Calculations on BaI2 in P-3m1 with r2SCAN+D3(BJ) yield a calculated energy band gap of 3.98 eV. Calculations on Ru4GeSi3 in R3, #146 (+2.4% uniaxial strain along [0001], other dimensions held) with HSE06@PBE (remark: doubtful: the step to a band edge, which was taken from another method's bands, may not hold here) yield a calculated energy band gap of 0.27 eV. With HSE06@PBE, we obtain for a 2D form of Ga3As3H2 (on the lattice of Ga3P3H2) a calculated energy band gap of 1.87 eV. With HSE06@PBE, we obtain for a 2D form of SnPtSe4 (+2% biaxial strain in its plane) a calculated energy band gap of 1.58 eV. With HSE06@PBE, we obtain for LiLu4AlSe8 in F-43m, #216 (-1.2% biaxial strain in the (110) plane) a calculated energy band gap of 1.39 eV. Calculations on Ga3BP3Sb in P3m1, #156 with DFT-PBE yield a calculated energy band gap of 0.00 eV. With DFT-PBEsol, we obtain for ScMn2AlC in P4/mmm, #123 (spins alternating (001) planes) a calculated energy band gap of 0.00 eV. Calculations on HgZn3Se2Te2 in Pmm2, #25 (+1% uniaxial strain along [100]) with PBEsol+D3(BJ) yield a calculated energy band gap of 0.35 eV. Calculations on CdMg2ZnS3Se in Cm (-2.4% biaxial strain in the (001) plane) with DFT (LDA) yield a calculated energy band gap of 1.87 eV. With revTPSS, we obtain for TiWMoAl in F-43m, #216 a calculated energy band gap of 0.00 eV. Calculations on a 2D form of SnGeO4 with DFT-HSE06 yield a calculated energy band gap of 4.68 eV. With GFN1-xTB (tight binding), we obtain for 19H-SiC (-2.4% biaxial strain in the (0001) plane) a calculated energy band gap of 2.20 eV. As measured, unstrained SiC (phase not stated) has a band gap of 2.3 eV (298 K, one of two polymorphs). Calculations on macedonite (PbTiO3) with r2SCANh yield a calculated energy band gap of 2.77 eV. With GW (G₀W₀@LDA), we obtain for B1 CaS (-1% uniaxial strain along [001]) a calculated energy band gap of 4.23 eV. In the lab, unstrained CaS (Fm-3m) shows a band gap of 4.4 eV (indirect). Calculations on Ca2Mg2OF6 in Pmmn (-2% biaxial strain in the (001) plane) with HSE06@PBE yield a calculated energy band gap of 6.61 eV. Calculations on rock-salt RbH (-0.75% biaxial strain in the (001) plane) with GW (G₀W₀@PBE) yield a calculated energy band gap of 5.11 eV. In experiments on unstrained RbH (Fm-3m), the band gap is 4.91 eV (powder, optical transmission). Calculations on WMoN2 in Pmm2 (+3% biaxial strain in the (010) plane) with DFT-PBEsol yield a calculated energy band gap of 0.00 eV. With DFT (LDA), we obtain for CoPt in Pm-3m, #221 (at 4 GPa) a calculated energy band gap of 0.00 eV. As measured, CoPt (phase not stated) at ambient pressure has a band gap of 0 eV (metallic, no gap). Calculations on layered perovskite Rb2MnF4 (+1.5% biaxial strain in the (001) plane) with DFT (LDA) yield a calculated energy band gap of 1.92 eV. With HSEsol, we obtain for Ca3SiSe in P3m1, #156 a calculated energy band gap of 1.42 eV. Calculations on W3MoO12 in I4mm, #107 (-0.8% uniaxial strain along [110]) with HSE06@PBE yield a calculated energy band gap of 1.99 eV. With DFT-r2SCAN, we obtain for HfMo3N4 in P-3m1, #164 (-4.5% biaxial strain in the (0001) plane) a calculated energy band gap of 0.00 eV. Calculations on vacancy-ordered double perovskite Cs2SnCl6 in Fm-3m, #225 (+1.2% biaxial strain in the (001) plane) with DFT-PBEsol yield a calculated energy band gap of 2.60 eV. Experiment gives unstrained Cs2SnCl6 (Fm-3m) an optical gap of 4.89 eV (powder, diffuse reflectance). Calculations on P-AuBr (+1% uniaxial strain along [100]) with HSE06@PBE yield a calculated energy band gap of 2.42 eV. Calculations on ZrTiO4 in I-4m2 (+1% biaxial strain in the (001) plane) with GW (G₀W₀@PBEsol) yield a calculated energy band gap of 3.89 eV. When unstrained ZrTiO4 (alloy, Pbcn) is measured, the band gap is 3.65 eV (diffuse reflectance at room temperature). With DFT (LDA), we obtain for SnSi3C4 in Amm2, #38 a calculated energy band gap of 0.81 eV. With DFT-r2SCAN, we obtain for Ba2SrTi3O9 in P4mm, #99 (-2.4% biaxial strain in the (001) plane) a calculated energy band gap of 2.37 eV. With r2SCANh, we obtain for HfTiO4 in P21/c (-2% uniaxial strain along [100]) a calculated energy band gap of 3.50 eV. Measurements on HfTiO4 (orthorhombic, Pbcn) find an optical gap of 3.42 eV (film, annealed, indirect allowed transition, XPS Hf:Ti 0.38:0.62, optical absorption). With DFT-PBEsol, we obtain for ZnGeP2 in I-42d, #122 (on the lattice of CdGeP2) a calculated energy band gap of 0.54 eV. When unstrained ZnGeP2 (I-42d) is measured, the band gap is 2.0 eV (single crystal, absorption edge and electroreflectance). With DFT-PBEsol, we obtain for NbP in I41md, #109 (+2% uniaxial strain along [001], other dimensions held) a calculated energy band gap of 0.00 eV. Experiment gives unstrained NbP (non-centrosymmetric tetragonal, I41md) a band gap of 0 eV (metallic, no gap). Calculations on KSrHfBiO6 in F-43m (+1.5% biaxial strain in the (111) plane, other dimensions held) with vdW-DF-cx yield a calculated energy band gap of 0.74 eV. Calculations on SnOS in P213, #198 with B3LYP yield a calculated energy band gap of 0.94 eV.